Compound  Symmetry  Functional  Superconducting temperature by isotropic Eliashberg theory [K]  experimental value
ZrBeB  #194  isotropic Eliashberg theory in PBEsol  0.8  -
Li3MgPb4  #229  isotropic Eliashberg theory in PBEsol  2.7  -
LaRu2Ga2B  #123  isotropic Eliashberg theory in PBEsol  0.0  -
Zr6PdSb2  P-62m  isotropic Eliashberg theory in PBEsol  0.2  -
Nb4CoBe  #124  isotropic Eliashberg theory in r2SCAN  11.1  -
Sc2OsIn  #225  isotropic Eliashberg theory in PBEsol  0.0  -
Ac4Bi3Po  Pm-3m  isotropic Eliashberg theory in PBEsol  0.0  -
CaAg  #63  isotropic Eliashberg theory in PBEsol  0.0  -
LiZr2TcIn2  #123  isotropic Eliashberg theory in PBEsol  5.4  -
Ac2BiPo  R-3m  isotropic Eliashberg theory in PBEsol  0.0  -
CaLaRh2P2  #44  isotropic Eliashberg theory in PBEsol  7.0  -
BaPtSb  #187  isotropic Eliashberg theory in PBEsol  3.2  superconducting temperature 1.64 K (by heat capacity, on single crystals)
B2 PdAl  #221  isotropic Eliashberg theory in PBEsol  0.5  -
antifluorite diiridium phosphide  -  isotropic Eliashberg theory in PBEsol  0.0  -
RaAg2  I41/amd  isotropic Eliashberg theory in PBEsol  0.0  -
SrGeH  #63  isotropic Eliashberg theory in PBEsol  0.8  -
Lu2PdPt  #225  isotropic Eliashberg theory in PBEsol  0.0  -
CaYRu4Si4  P4/mmm  isotropic Eliashberg theory in PBEsol  0.0  -
Mo3Zn  #223  isotropic Eliashberg theory in PBEsol  4.8  -
LiZnGa  #187  isotropic Eliashberg theory in PBEsol  0.9  -
La3Sc  #221  isotropic Eliashberg theory in PBEsol  5.1  -
ZrCoGeH  #129  isotropic Eliashberg theory in PBEsol  0.0  -
Nb3Be2  P4/mbm  isotropic Eliashberg theory in PBEsol  5.7  superconducting temperature 2.3 K (tetragonal)
ThBi  Fm-3m  isotropic Eliashberg theory in PBEsol  0.0  -